## KLaTi2O6 (P4/mmm), +3% biaxial strain in the (100) plane, other dimensions held
LDA results
elastic strain energy: 28.60 meV/atom
average in-plane stress (tensile positive): 12.69 GPa

## orthorhombic Al3Ni3Zr2Hf (Amm2, no. 38), +0.75% (001) biaxial strain
MACE-MPA-0 (machine-learned potential) results
elastic strain energy: 1.160 meV/atom
average in-plane stress (tensile positive): 1.536 GPa

## trigonal Hf5S2Se8 (P-3m1, no. 164)
LDA results
calculated min. direct gap: 1.071 eV

## K2LiBiCl6 (P4/mmm)
PET-OMat-S (machine-learned potential) results
elastic stiffness coefficient c11: 58.42 GPa
elastic stiffness coefficient c12: 9.23 GPa
elastic stiffness coefficient c13: 8.18 GPa
elastic stiffness coefficient c33: 18.78 GPa
elastic stiffness coefficient c44: -1.67 GPa

## tetragonal ZrSnBa2O6 (P4/mmm, no. 123)
SevenNet-0 (machine-learned potential) results
lowest q = 0 optical phonon frequency ν_opt (minus sign if imaginary): 77.11 1/cm

## Hg11Ga4P4Cl16 (C2/m), -2% uniaxial strain along [001]
r2SCAN+D4 results
remark: doubtful
reciprocal of the direction-averaged inverse hole effective mass: 7.761 m₀

## ilmenite-type NbLiO3 (R-3, no. 148)
rSCAN results
remark: doubtful: it includes the strain energy of another functional's geometry
formation energy from the elements: -2.83 eV/atom
expt.: NbLiO3 (rhombohedral, R3c): formation enthalpy -1342 kJ/mol (powder, 298 K, oxide melt solution calorimetry with thermochemical cycle)

## trigonal Fe8ReW3 (P3m1, no. 156)
SevenNet-0 (machine-learned potential) results
VRH shear modulus G: 79.60 GPa
polycrystalline Young's modulus (Hill): 216.6 GPa
elastic stiffness coefficient c11: 397.9 GPa
elastic stiffness coefficient c12: 207.5 GPa
elastic stiffness coefficient c13: 178.0 GPa
elastic stiffness coefficient c33: 407.4 GPa